Simulation summary

r2SCAN+rVV10 predicts that Li4H3(OH) (R3m) has a mean atomic volume of 7.8 A^3/atom.

phonons alone in r2SCAN, at 300 K gives ThSbAs (P4/nmm) an electron MFP at 300 K from r²SCAN of 13.9 nm.

DFT-r2SCAN gives Nb4Re3Ge (Im-3m) a heat of formation of -0.16 eV atom⁻¹.

r2SCAN+rVV10 predicts that PdSiAs (P2_13) has a mean atomic volume of 17.4 A^3/atom.

HSE06+D3 gives vacancy-ordered double perovskite cesium hexachlorozirconate a mean atomic volume of 30.3 A^3/atom. Experiment gives it a volume of 31.50 Å³/atom (diffraction).

DFT-r2SCAN predicts that Zr3Ru3As2Te (P-62m) has a heat of formation of -0.81 eV atom⁻¹.

DFT-r2SCAN gives Li2Mo3Ir15 (Cmmm) a heat of formation of -0.28 eV atom⁻¹.

DFT-r2SCAN gives CaCu4Ga (P-6m2) an rms group velocity of electrons at the Fermi energy of 8.43 10⁵ m/s.

DFT-r2SCAN gives YP5O14 (C2/c) (remark: without LO-TO splitting) a top zone-centre optical mode of 1401 1/cm.

optB86b-vdW predicts that Tl2SrS2 (R-3m) has a mass per unit volume of 6.36 g/cm3 and an E_hull (compound itself excluded from the hull) of -1 meV atom⁻¹.

DFT-PBEsol predicts that PaRuSn (Pnma) has a smallest principal plasma frequency of 2.09 eV, a maximum directional plasma frequency ω_p,max of 3.92 eV, an rms group velocity of electrons at the Fermi energy of 2.57 10⁵ m/s, a ρ × λ of 16.1 10⁻¹⁶ Ω m², a (ρλ)_min (best transport axis) of 9.2 10⁻¹⁶ Ω m² and a ρλ along the worst axis of 28.6 10⁻¹⁶ Ω m².

DFT-r2SCAN predicts that La3Ti2N6 (I4/mmm) has a heat of formation of -1.63 eV atom⁻¹.

r2SCAN+rVV10 gives Sr2Ge2Bi (Cmmm) a heat of formation of -0.72 eV atom⁻¹.

DFT-PBEsol gives NaBa2O (Cmme) a temperature coefficient of the phonon-limited resistivity at 300 K of 0.35 % per K.

DFT-r2SCAN gives rhombohedral cesium germanium trichloride (R3m) an electronic part of the relative permittivity (ε_el) of 3.91.

PET-OMat, Reuss's bound at 300 K (on a structure that the potential relaxed and DFT didn't) gives LiHo2In (Fm-3m) a bulk modulus in the Reuss approximation at 300 K computed with a machine-learned force field of 46 GPa.

DFT-HSE06 predicts that LaAcO3 (P3m1) has a calculated energy gap of 5.25 eV.

DFT-r2SCAN gives Fe4ZnB4 (P-4m2) a shear modulus of 140.7 GPa and a Young's modulus (Y) of 344 GPa.

DFT-r2SCAN predicts that Y2Ti3WO12 (P2_1/c) has a mass per unit volume of 5.63 g/cm3, an E_hull (compound itself excluded from the hull) of -16 meV atom⁻¹ and a cohesion energy of 6.91 eV atom⁻¹.

DFT-HSE06 gives HfOS (P213) a calculated min. direct gap of 4.77 eV.

DFT-r2SCAN gives CsRuHgAs (P4/nmm) a mass per unit volume of 7.36 g/cm3, an E_hull (compound itself excluded from the hull) of -5 meV atom⁻¹, a cohesion energy of 3.00 eV atom⁻¹ and a DOS(E_F) of 0.56 per eV per atom.

DFT-r2SCAN gives ordered Na0.5Li2.5N (P6/mmm) a heat of formation of -0.34 eV atom⁻¹.

derived from perturbation theory for the dielectric response (r2SCAN) predicts that LiBr·H2O (Pmma) has an in-plane optical anisotropy Δn of 0.059.

DFT-HSE06 gives CsLuS2 (R-3m) a calculated energy gap of 2.96 eV.

r2SCAN+rVV10 gives KNaAl2Te4 (I-4) a mass per unit volume of 3.84 g/cm3, an E_hull (compound itself excluded from the hull) of 40 meV atom⁻¹ and a cohesion energy of 3.29 eV atom⁻¹.

DFT-PBEsol predicts that iridium dioxide (IrO2) (P4_2/mnm) has a ρ(300 K) of 8.0 uOhm cm. In the lab, it shows a resistivity of 49 μΩ cm (rutile, 300 K).

DFT-r2SCAN gives CsNbPt (P4/nmm) a heat of formation of -0.04 eV atom⁻¹.

DFT-r2SCAN gives LaZrTaO6 (P321) a mass per unit volume of 6.80 g/cm3, an E_hull (compound itself excluded from the hull) of 27 meV atom⁻¹ and a cohesion energy of 7.41 eV atom⁻¹.

r2SCAN+rVV10 predicts that Ti2CF2 (R-3m) has a solar absorption efficiency of a flat surface of 46 %, a quasi-static Q_LSPR (−ε_1/ε_2) at 633 nm of 0.00, an optical reflectivity at a wavelength of 633 nm of 47 % and an absolute reflectance anisotropy between polarizations at 633 nm of 5 points.

phonons alone in PBEsol, at 300 K gives ZrGeAs (P4/nmm) an electron MFP at 300 K of 8.8 nm.

DFT-PBEsol predicts that Y4PdGa12 (Im-3m) has a PBEsol orientation-averaged coefficient of linear thermal expansion α at 300 K in the full quasiharmonic approximation of 16.4 10⁻⁶/K and a PBEsol percentage of the other modes' thermal expansion cancelled at 300 K by phonons that stiffen on expansion of 0.0 %.

r2SCAN+rVV10 gives LiSbS2 (C2/c) a magnetization M of 0.00 μ_B/atom.